First-principles data

Task: estimate the DFT-r2SCAN result for NiCuAl2 (Cmme, #67) (cell parameters taken from IrCuAl2).
Answer: mean nearest-neighbor separation 2.552 Å and average distance from the Ni site to its 14 nearest neighbors 2.766 Å

Q: What does PBEsol+DMFT give for Rh2Al3 (P-3m1, #164)?
A: The largest screened d-shell local moment in the paramagnetic phase is 0.043 μB, the maximum equal-time d-shell moment is 1.095 μB and the quasiparticle mass renormalisation is 1.043.

Q: What does DFT-r2SCAN give for Cs2NbI6 (Fm-3m, #225) (biaxial ε∥ = -2.4%, (110) plane)?
A: The strain energy is 3.825 meV/atom and the average in-plane stress (σxx + σyy)/2 (tensile > 0) is -0.587 GPa.

Q: What does AM05 give for Y2CoMnCSi2 (Cm, #8)?
A: The mean density of states in a window of roughly ±0.2 eV centred on EF is 0.469 states/eV per atom.

Task: estimate the PET-OMAD-S (machine-learned potential) result for Sn2Pb2SeTe3 (I4/mmm, #139).
Answer: shear modulus (VRH average) 20.77 GPa, VRH Young's modulus 53.29 GPa, elastic tensor component C11 116.7 GPa, elastic tensor component C12 4.00 GPa, elastic tensor component C13 2.24 GPa and elastic tensor component C33 117.1 GPa

Task: estimate the DFT (LDA) result for Sr3TiFe2O9 (P4/mmm, #123) (+1.6% uniaxial strain parallel to [110]).
Answer: mean density of states in a window of roughly ±0.4 eV centred on EF 0.219 states/eV per atom, near-EF spin polarization -31.65 % and highest spin magnetic moment among all atomic sites 2.611 μB

Q: What does DFT-PBEsol give for Sc4ZnC2Pb (P-6m2, #187) (remark: without LO-TO splitting)?
A: The top zone-centre optical mode is 510 cm^-1.

Q: What does DFT-r2SCAN give for WCo2Ni (P4/mmm, #123) (-1.2% uniaxial strain parallel to [001])?
A: The average Poisson strain is 0.444 %.

Task: estimate the DFT-r2SCAN result for CdMg3Se4 (Pmm2, #25).
Answer: calculated bandgap energy 2.51 eV

Task: estimate the PET-MAD-S 1.6+D3(BJ) (machine-learned potential) result for HgZnSSe (R3m, #160) (biaxial ε∥ = +1.5%, (0001) plane).
Answer: min. optical phonon freq. at Γ (imag. as negative) 31.19 cm^-1

Task: estimate the SCAN result for Hf4TlGaN2 (P-6m2).
Answer: mean density of states in a window of roughly ±0.2 eV centred on EF 0.299 states/eV per atom

Task: estimate the DFT-r2SCAN result for CaMg2Ir (Cmcm, #63) (biaxial ε∥ = -0.5%, (001) plane).
Answer: mean density of states in a window of roughly ±0.2 eV centred on EF 0.384 states/eV per atom, strain energy 0.350 meV/atom and average in-plane stress (σxx + σyy)/2 (tensile > 0) -0.480 GPa

Task: estimate the rVV10 result for PdSe2 (P21/c) (-3% biaxial strain in the (010) plane).
Answer: mean atomic volume 21.8 Å³/atom
In the lab, unstrained PdSe2 (Pbca) shows a volume of 21.20 Å³/atom (diffraction).

Task: estimate the N12-SX result for LaPtAu2 (C2/c, #15) (at p = 4.5 GPa).
Answer: mean density of states in a window of roughly ±0.2 eV centred on EF 0.352 states/eV per atom

Task: estimate the DFT-r2SCAN result for ScGeNO2 (Imma) (on the lattice of ScTiNO2).
Answer: energy at which optical absorption first reaches 10 per micrometre 2.798 eV, reflectance R at λ = 589 nm 22.31 %, refractive index at a wavelength of 589 nm 2.787, extinction coefficient k at 589 nm 0.085, refractive index at a wavelength of 193 nm 2.163 and extinction coefficient k at 193 nm 1.488

Q: What does PBEsol+SOC give for Zr2Co3NiSi4 (P-4m2, #115)?
A: The total magnetic moment per atom is 0.06 μ_B/atom.

Task: estimate the DFT-HSE06 result for RbLi2YCl6 (R-3, #148) (cell parameters taken from RbLi2BiCl6).
Answer: calculated bandgap energy 6.80 eV

Q: What does SCAN give for rutile ruthenium oxide?
A: The mean density of states in a window of roughly ±0.2 eV centred on EF is 0.485 states/eV per atom.

Q: What does DFT-r2SCAN give for W2CoAg (Pmm2)?
A: The lattice parameter a is 2.700 Å, the unit cell dimension b is 4.411 Å, the unit-cell edge length c is 4.901 Å, the crystal density is 15.21 g/cc, the mean nearest-neighbor separation is 2.683 Å and the shortest Ag–neighbor distance in the first coordination shell is 2.680 Å.

Task: estimate the DFT (LDA) result for TaNb3AsP3 (Cm, #8) (at p = 10 GPa).
Answer: mean density of states in a window of roughly ±0.2 eV centred on EF 0.137 states/eV per atom

Task: estimate the rev-vdW-DF2 result for NbSiSe (P4/nmm, #129) (biaxial ε∥ = +1.6%, (001) plane).
Answer: mean atomic volume 18.5 Å³/atom

Q: What does DFT-PBEsol give for K2Au4AsP (C2, #5) (I-4 site ordering)?
A: The calculated bandgap energy is 0.38 eV.

Q: What does BEEF-vdW give for Sc3Hf2ZrIr6 (Cmmm, #65)?
A: The mean atomic volume is 17.4 Å³/atom.

Q: What does DFT-r2SCAN give for BaSbAs (P21/m) (-1% uniaxial strain along [001])?
A: The strain energy is 0.523 meV/atom and the longitudinal stress in uniaxial tension (+) or compression (−) is -0.481 GPa.